Calculated properties

1. O1 Sc3 in No. 182, neutral N interstitial, 24-atom supercell: DFT-HSE06 D(E) averaged from about 0.4 eV below to about 0.4 eV above EF 0.745 states/eV per atom
2. Ca1 Si3 Zn4 in No. 123, neutral interstitial Ca, 32-atom supercell: HSE03 D(E) averaged from about 0.4 eV below to about 0.4 eV above EF 0.177 states/eV per atom
3. Ir7 V1 in No. 225, neutral antisite vanadium on the Ir sublattice (next to 10 Ir and 2 V), 32-atom supercell: HISS D(E) averaged from about 0.4 eV below to about 0.4 eV above EF 0.601 states/eV per atom
4. C1 N6 Ti7 in No. 12: DFT (LDA) D(E) averaged from about 0.4 eV below to about 0.4 eV above EF 0.397 states/eV per atom
5. Nb2CrMn in P4/mmm, neutral Cr vacancy, 32-atom cell: DFT-PBEsol D(E) averaged from about 0.4 eV below to about 0.4 eV above EF 0.809 states/eV per atom
6. Al4 Co2 Pt1 Ru1 in No. 123: DFT (LDA) D(E) averaged from about 0.4 eV below to about 0.4 eV above EF 0.365 states/eV per atom
7. L10 NiFe in P4/mmm, Nb substituting for Fe, 1 in 16: DFT-PBEsol D(E) averaged from about 0.4 eV below to about 0.4 eV above EF 0.806 states/eV per atom, spin polarization around the Fermi energy -26.00 %, cell spin magnetic moment 45.77 μ_B, maximum spin magnetic moment on a single atom 2.612 μ_B
8. As1 Mo1 P1 in No. 1: DFT-HSE06 D(E) averaged from about 0.4 eV below to about 0.4 eV above EF 0.129 states/eV per atom
9. Ta1 Te6 Zr2 in No. 12: rVV10 D(E) averaged from about 0.4 eV below to about 0.4 eV above EF 0.505 states/eV per atom
10. MnCoGe in P31m: DFT-PBEsol D(E) averaged from about 0.4 eV below to about 0.4 eV above EF 0.675 states/eV per atom, spin polarization around the Fermi energy -29.11 %, maximum spin magnetic moment on a single atom 3.130 μ_B; vs expt.: MnCoGe (hexagonal Ni2In-type, P63/mmc): ordered moment 2.4 μB (for Mn, NMR)
11. C1 Ge3 Si3 Sn1 in No. 25, Al substitutional on Si (next to 2 C), 8.33% Al-doped: DFT (LDA) D(E) averaged from about 0.4 eV below to about 0.4 eV above EF 0.155 states/eV per atom
12. Mn1 Ni1 Zn6 in No. 123, Cu substitutional on Ni, substituted fraction x = 1/4: DFT-PBEsol D(E) averaged from about 0.4 eV below to about 0.4 eV above EF 0.386 states/eV per atom, spin polarization around the Fermi energy -12.21 %, maximum spin magnetic moment on a single atom 2.928 μ_B
13. Ba1 Li3 Nb4 O12 in No. 204, neutral C interstitial, 40-atom supercell: DFT-PBEsol D(E) averaged from about 0.4 eV below to about 0.4 eV above EF 0.145 states/eV per atom
14. pyrite-type PdSe₂: DFT (LDA) D(E) averaged from about 0.4 eV below to about 0.4 eV above EF 0.585 states/eV per atom
15. Mg2LaAs2 in P-3m1: DFT-r2SCAN D(E) averaged from about 0.4 eV below to about 0.4 eV above EF 0.349 states/eV per atom
16. Rh1 Ru1 Ti1 Zn1 in No. 99, neutral antisite Zn on the Ru sublattice, 32-atom supercell: DFT-HSE06 D(E) averaged from about 0.4 eV below to about 0.4 eV above EF 0.300 states/eV per atom
17. Ir1 Sc3 Te2 Y3 in No. 157: BLYP D(E) averaged from about 0.4 eV below to about 0.4 eV above EF 1.037 states/eV per atom
18. In1 Ni8 Sc3 in No. 156: vdW-DF3-opt1 D(E) averaged from about 0.4 eV below to about 0.4 eV above EF 0.831 states/eV per atom
19. L12 NbRh₃, Al substitutional on Rh, 8.33% Al-doped: DFT-HSE06 D(E) averaged from about 0.4 eV below to about 0.4 eV above EF 0.335 states/eV per atom
20. ScNi6Ge4 in P-6m2, In substituting for Ge (9-fold site), 1 in 12: HISS (remark: doubtful: the average over energy may be far from the value at the Fermi level itself, and can even change the other way) D(E) averaged from about 0.4 eV below to about 0.4 eV above EF 0.330 states/eV per atom
21. ZrNb5Au2 in P-4m2: DFT (LDA) D(E) averaged from about 0.4 eV below to about 0.4 eV above EF 1.083 states/eV per atom
22. Pd1 Pt1 Si1 in No. 6: r2SCAN+SOC D(E) averaged from about 0.4 eV below to about 0.4 eV above EF 0.208 states/eV per atom
23. MgInAl in I4mm, neutral Al-on-Mg antisite, 27-atom cell: HISS D(E) averaged from about 0.4 eV below to about 0.4 eV above EF 0.393 states/eV per atom
24. O6 Pb1 Re1 Sr1 Zn1 in No. 82: DFT-r2SCAN D(E) averaged from about 0.4 eV below to about 0.4 eV above EF 0.291 states/eV per atom, spin polarization around the Fermi energy 89.92 %, maximum spin magnetic moment on a single atom 0.809 μ_B, mixing enthalpy with respect to I4/m Sr₂ZnReO₆ and I4/m Pb₂ZnReO₆ 0.269 meV/atom